DFT results

r2SCAN run on ScMo2O6 (space group P42/mnm), without spin polarization finished: heat of formation = -2.51 eV/atom
r2SCAN run on Sc2Tc3Fe (space group P63/mmc) finished: heat of formation = -0.28 eV/atom
r2SCAN run on Ca7Zr(BO3)6 (space group R-3) finished: heat of formation = -3.14 eV/atom
r2SCAN run on NaCuSe2 (space group Cccm) finished: heat of formation = -0.55 eV/atom
r2SCAN run on NdFeSi3 (space group I4mm) finished: heat of formation = -0.47 eV/atom
r2SCAN run on GdV2O4 (space group I41/amd) finished: heat of formation = -2.92 eV/atom
r2SCAN run on Sr3MgSb2O9 (space group P-3m1) finished: heat of formation = -2.54 eV/atom
r2SCAN run on MnFe3Si4 (space group R3) finished: heat of formation = -0.28 eV/atom
r2SCAN+rVV10 run on Magnéli phase V5O9 (space group P-1) finished: heat of formation = -2.72 eV/atom; vs lab value: formation enthalpy -3393 kJ/mol (powder, 298.15 K, combustion calorimetry)
r2SCAN+rVV10 run on Gd2Rh2Hg (space group P4/mbm) finished: heat of formation = -0.71 eV/atom
r2SCAN run on Zr6NiBi2 (space group P-62m) finished: heat of formation = -0.44 eV/atom
r2SCAN run on Ruddlesden-Popper Sr2FeO4 finished: heat of formation = -2.53 eV/atom
r2SCAN run on NdTiGe (space group P4/nmm) finished: heat of formation = -0.75 eV/atom
r2SCAN run on MnCo3Ga4 (space group I4/mmm) finished: heat of formation = -0.12 eV/atom
r2SCAN run on K3SiTe3 (space group C2/m) finished: heat of formation = -0.99 eV/atom
r2SCAN run on TlSe-type thallium indium disulfide finished: heat of formation = -0.68 eV/atom